- wurtzite SiGe [P63mc], +3% biaxial strain in the (0001) plane: revPBE (remark: without LO-TO splitting) highest optical phonon frequency at Γ 370 cm^-1 [lab value: Si0.5Ge0.5 (diamond-type random alloy, Fd-3m): highest zone-centre phonon 490 cm⁻¹ (film, 300 K, Raman scattering)]
- xenotime yttrium(III) phosphate: LDA (remark: without LO-TO splitting) highest optical phonon frequency at Γ 1060 cm^-1 [lab value: highest zone-centre phonon 1058 cm⁻¹ (Raman)]
- In3P2As [I-4m2]: PET-OMat-S (machine-learned potential) (remark: without LO-TO splitting) highest optical phonon frequency at Γ 302 cm^-1
- gallium mononitride (GaN) [#194], P63/mmc starting geometry: PBE (remark: without LO-TO splitting) highest optical phonon frequency at Γ 636 cm^-1 [lab value: GaN (F-43m): highest zone-centre phonon 552 cm⁻¹]
- InGa2As3 [P3m1]: GFN1-xTB (tight binding) (remark: without LO-TO splitting) highest optical phonon frequency at Γ 246 cm^-1
- IrNi<sub>3</sub>GeSi<sub>3</sub> [#6]: PET-OMat-S (machine-learned potential) (remark: without LO-TO splitting) highest optical phonon frequency at Γ 409 cm^-1
- Sc<sub>3</sub>AlN<sub>4</sub> [#123], uniaxial strain ∥ [110]: +2.4%, transverse dimensions constant: PBEsol (remark: without LO-TO splitting) highest optical phonon frequency at Γ 739 cm^-1
- CaBPF<sub>10</sub> [#189]: PET-MAD-S 1.6 (machine-learned potential) (remark: without LO-TO splitting) highest optical phonon frequency at Γ 1108 cm^-1